Computed values

We ran DFT (PBEsol) on BaSn3 [P63/mmc] and found that its volume per atom is 30.5 A^3/atom. In the lab, it shows a volume of 30.93 Å³/atom (120 K, diffraction).
We ran DFT (PBEsol) on monoclinic LaAsP [P21/c] and found that its volume per atom is 23.0 A^3/atom.
When orthorhombic silver tetrathioarsenate [Pmn21] is calculated with DFT (PBEsol), the volume per atom is 21.7 A^3/atom. As measured, it has a volume of 22.33 Å³/atom (diffraction).
When orthorhombic NbPtPd4 [Cmmm] is calculated with r²SCAN+rVV10+SOC, the volume per atom is 15.1 A^3/atom.
When tetragonal Rh5Pt3 [P4/mmm] is calculated with DFT (r2SCAN), the volume per atom is 14.3 A^3/atom.
We ran DFT (r2SCAN) on cubic TiAuZn2 [F-43m] and found that its volume per atom is 15.3 A^3/atom.
When TiO2 [C2/c] is calculated with rigid-ion Morse (force field), the volume per atom is 16.7 A^3/atom. As measured, TiO2 (P42/mnm) has a volume of 10.41 Å³/atom (diffraction).
When Zr3SiN [Cmcm] is calculated with DFT (PBEsol), the volume per atom is 16.2 A^3/atom.
We ran DFT (r2SCAN) on orthorhombic RbBeCl3 [Cmc21] and found that its volume per atom is 26.8 A^3/atom.
When NbW3 [Fm-3m] is calculated with DFT (PBEsol), the volume per atom is 16.0 A^3/atom.
When Bi7Sb [R3m] is calculated with DFT (PBEsol), the volume per atom is 34.1 A^3/atom.
We ran PET-OMat-S+D3(BJ) (machine-learned potential) on tetragonal In2Al2PAs3 [P-4m2] and found that its volume per atom is 24.8 A^3/atom.
When AgGa2AsSe2 [F222] is calculated with DFT (r2SCAN), the volume per atom is 24.3 A^3/atom.
We ran PET-OMat-S (machine-learned potential) on orthorhombic chromium antimony trisulfide [Pnma] and found that its volume per atom is 21.0 A^3/atom.
We ran DFT (r2SCAN) on monoclinic MgLa2Co2 [C2/m] and found that its volume per atom is 22.0 A^3/atom.
When tetragonal Yb2NbAsO8 [I-4m2] is calculated with MACE-MPA-0 (machine-learned potential), the volume per atom is 14.9 A^3/atom.
We ran rev-vdW-DF2 on monoclinic ordered Zr0.5Ti0.5S2 [P2/m] and found that its volume per atom is 20.6 A^3/atom.
When ZrTi3Se8 [P-3m1] is calculated with GFN1-xTB (tight binding) (remark: doubtful: it relaxed to a cell whose proportions differ from the given one's by over 8%), the volume per atom is 20.4 A^3/atom.
We ran hybrid DFT (HSE06) on cubic Sr2TiSnO6 [Fm-3m] and found that its volume per atom is 12.6 A^3/atom.
When orthorhombic ordered GeSe0.5Te0.5 [Pmc21] is calculated with rev-vdW-DF2, the volume per atom is 26.1 A^3/atom.
We ran DFT (r2SCAN) on tetragonal La4PSe2S [I4/mmm] and found that its volume per atom is 27.6 A^3/atom.
We ran DFT (r2SCAN) on rhombohedral LaHfAs2 [R-3m] and found that its volume per atom is 23.9 A^3/atom.
We ran EAM (force field) on orthorhombic Mo6Ag [Fmmm] and found that its volume per atom is 16.0 A^3/atom.
We ran PET-MAD-S 1.6 (machine-learned potential) on orthorhombic TiMo3 [Immm] and found that its volume per atom is 15.8 A^3/atom.